Calculated properties

According to PET-MAD-S 1.6 (machine-learned potential), TeO3 [R-3c] (at 5 GPa) has an average volume per atom of 11.1 A^3/atom. In experiments on TeO3 (R-3c) at ambient pressure, the volume is 11.27 Å³/atom (diffraction).
At the DFT-PBE level, Zn6STe5 [Cm, #8] (-1% (010) biaxial strain) shows a total energy per atom referenced to zero strain of 1.932 meV atom⁻¹ and a mean biaxial stress (tension positive) of -0.925 GPa.
At the PBE+D3 level, ZnMgF4 [I41/amd, #141] shows a conduction-band effective mass of 0.45 m_e.
According to DFT-r2SCAN, TiNbPb2O6 [P4/mmm, #123] has an average volume per atom of 12.8 A^3/atom.
According to MACE-MPA-0 (machine-learned potential), tetragonal germanium dioxide (TiO2 (rutile) type input geometry) has an average volume per atom of 9.7 A^3/atom. As measured, it has a volume of 9.26 Å³/atom (diffraction).
At the PBE+D3(BJ) level, P-copper tungsten sulfide (ε_biax = +3% in the (001) plane, all other strains zero) shows a frequency of the lowest Γ-point optical mode (negative values denote imaginary frequencies) of 91.97 cm⁻¹ and an average electronic part of the relative permittivity of 6.057.
At the DFT-PBE level, Sn2GeSi3N8 [C2, #5] (-0.8% (001) biaxial strain) shows a total energy per atom referenced to zero strain of 1.944 meV atom⁻¹ and a mean biaxial stress (tension positive) of -3.186 GPa.
According to SevenNet-0 (machine-learned potential), AlGaIn2P2As2 [Pm, #6] has an average volume per atom of 24.8 A^3/atom.
According to DFT (LDA), TiHfGe2 [Pmma, #51] (+1.5% (001) biaxial strain) has an average volume per atom of 16.7 A^3/atom.
According to PW91, indium [I4/mmm, #139] (+2.4% (001) biaxial strain) has a DOS near E_F (about ±0.2 eV) of 0.484 states/eV per atom and an average Fermi velocity of 13.78 10⁵ m/s.
According to DFT-r2SCAN, NbTaTiN3 [C2/m, #12] has a mass per unit volume of 9.744 g/cm³, a mean nearest-neighbour distance of 2.145 Å, a lattice constant a of 5.325 Å, a lattice constant b of 9.301 Å, a lattice constant c of 5.318 Å and an angle β between the conventional lattice vectors a and c of 109.7 degrees.
At the DFT-r2SCAN level, Ca2H3PO6 [P-62m, #189] (uniaxial strain ∥ [0001]: +1.2%) shows a mean transverse strain ε_trans of -0.196 %.